At the DFT-LDA level, the Ge_Sn defect (next to 3 S and 3 Te) in Sn2S3Te (P3m1, no. 156) (1 in 8) (remark: doubtful: it includes the strain energy of another functional's geometry) shows a substitution energy of 0.4 eV.

At the PET-MAD-S 1.6+D3(BJ) (machine-learned potential) level, InGa3Se4 (P2/m) shows a lowest optical phonon at the zone centre (negative if imaginary) of 17.32 cm⁻¹.

At the GGA-PBEsol level, the As_Si defect in wurtzite-derived BeSiN2 (1 in 8) shows a net spin moment of the cell of 1 μB and a largest spin moment on one atom of 0.197 μB.

At the GGA-PBEsol level, the (010) surface plane of Zr2CoNi (P2_1/m, no. 11) (8.0 Å film) shows a work function of 4.1 eV.

According to r²SCAN+D3(BJ), the (100) surface of CsNaPtAs2 (Cmcm) (6.8 Å film) has a theoretical smallest direct gap of 0.790 eV.

At the r²SCAN+rVV10 level, a two-dimensional (2D) nanosheet of Ta2Cr2O11 (R-3m, no. 166) (1 layer) shows an ionization energy of 8.7 eV.

At the HSE level, Ti2Ir3Sn2 (R3m, no. 160) shows a theoretical band gap of 0.0 eV.

According to r²SCAN, ScTaCo2Bi2 (Pmn2_1, no. 31) has a lattice constant a of 4.310 Å, a lattice constant b of 8.635 Å and a lattice constant c of 6.106 Å.

At the HISS level, the V_Ir^× defect in Y2IrNiAl (Imm2, no. 44) (30-atom cell) shows a density of states within about 0.4 eV of the Fermi level of 0.522 states/eV per atom.

According to rVV10, a two-dimensional (2D) nanosheet of Sn3S5Se (P31m, no. 157) (1 layer) has a hole mass (harmonic mean over directions) of 0.504 m_e.

According to r²SCAN, Y2Sb4O8BrCl (I4/mmm, no. 139) has a hole mass (harmonic mean over directions) of 0.757 m_e, a shear modulus (Hill average) of 47.11 GPa, a Young's modulus (Hill average) of 118.8 GPa, an elastic constant C11 of 255.7 GPa, an elastic constant C12 of 42.18 GPa and an elastic constant C13 of 34.95 GPa.

At the PBE0 level, KAu2PSe4 (I222, no. 23) shows an onset of strong absorption (10 per μm) of 3.649 eV, a reflectance at 589 nm of 18.54 %, a refractive index at 589 nm of 2.513, an extinction coefficient at 589 nm of 0.000, a refractive index at 193 nm of 1.830 and an extinction coefficient at 193 nm of 1.639.

According to GGA-PBEsol, the (001) surface of Ir2O2F3 (C2/c) (10.8 Å film) has a work function of 6.3 eV.

According to GGA-PBEsol, Hf3TiMn3Ir (Pmmm) has a density of states within about 0.4 eV of the Fermi level of 0.902 states/eV per atom, a spin polarisation near the Fermi level of -34.70 %, a shear modulus (Hill average) of 80.13 GPa, a Young's modulus (Hill average) of 210.6 GPa, a highest zone-centre vibration of the computed cell of 258.4 cm⁻¹ and a largest spin moment on one atom of 0.590 μB.

At the TM level, the Cu_Co defect (site 2 of 2) in Co3Pd (I4/mmm, no. 139) (16.7% Cu) shows a density of states within about 0.4 eV of the Fermi level of 0.920 states/eV per atom, a spin polarisation near the Fermi level of -68.90 %, a net spin moment of the cell of 9.696 μB and a largest spin moment on one atom of 1.920 μB.

At the WC level, a two-dimensional (2D) nanosheet of CdCl2 shows an electron affinity of 4.0 eV.

According to GGA-PBEsol, the (101) surface plane of MoRh3Zn2 (P4/mmm, no. 123) (5.4 Å film) has a work function of 4.3 eV.

At the TM level, the Au_Nb defect (11-fold site) in Nb5Si3 (Fmmm, no. 69) (1 in 20) shows a density of states within about 0.4 eV of the Fermi level of 0.423 states/eV per atom.

According to r²SCAN, the (010) surface plane of Sr2PdAg (P2_1/m, no. 11) (9.2 Å film) has a density of states within about 0.2 eV of the Fermi level of 0.571 states/eV per atom.

According to DFT-LDA, copper replacing boron in zinc-blende BP (F-43m) (1 in 27) has a net spin moment of the cell of 0.016 μB and a largest spin moment on one atom of 0.003 μB.

At the GGA-PBEsol level, Co5Pt6Cu (Cmmm, no. 65) shows a bulk modulus of 243 GPa.

At the LAK level, the Co_Mg defect in akimotoite (MgSiO3) (R-3, no. 148) (1 in 8) shows a net spin moment of the cell of 2.999 μB and a largest spin moment on one atom of 2.692 μB.

At the r²SCAN+D3(BJ) level, the V_Sb^× defect in Ba2AgSbO6 (I4/m, no. 87) (50-atom cell) shows a net spin moment of the cell of 3 μB and a largest spin moment on one atom of 0.597 μB.

According to PET-OMat-S (machine-learned potential), the (010) surface plane of LiAuP2 (C2/m, no. 12) (11.3 Å film) has a surface energy of 0.6 J/m2.

According to PET-OMat-S (machine-learned potential), Pt2CoNiGa2 (P-1, no. 2) has an energy of mixing from PtNiGa and PtCoGa in the C2/m structure of 12.79 meV/atom.

According to GGA-PBEsol, the (100) surface plane of ZrInTe (I4/mmm, no. 139) (4.0 Å film) has a surface energy of 1.0 J/m2.

At the rSCAN level, B substituting for O in MgO2 (Pa-3) (1 in 32) shows a theoretical widest gap near the Fermi level of 2.291 eV and a theoretical gap between filled and empty levels of 0.000 eV. As measured, MgO2 (Pa-3) has an optical gap of 4.41 eV (nanostructure, UV-Vis absorption).

At the r²SCAN+SOC level, Cd substituting for Au (next to 8 Au, 3 In and 1 Pd) in PdAu3In2 (C2/m) (1 in 18) shows a density of states within about 0.4 eV of the Fermi level of 0.304 states/eV per atom.

At the r²SCAN level, LaScCuNi3 (P3m1) (remark: doubtful: the cells may be in different spin or electronic states, so their differences needn't come from the stated change) shows an energy of mixing from LaScCu4 and LaScNi4 in the P6/mmm structure of 7.573 meV/atom.

According to r²SCAN+D3(BJ)-ATM, the (100) surface of TiPd2Sn (I4/mmm) (6.4 Å film) has a surface energy of 1.8 J/m2.

According to r²SCAN, the (100) surface plane of RbCuCl3 (I4/mmm, no. 139) (13.6 Å film) has a surface energy of 0.2 J/m2.

At the DFT-LDA level, the Se_As defect (site 3 of 4) in In3Ga3P2As4 (P1, no. 1) (1 in 8) (remark: doubtful: it includes the strain energy of another functional's geometry) shows a substitution energy of -0.1 eV.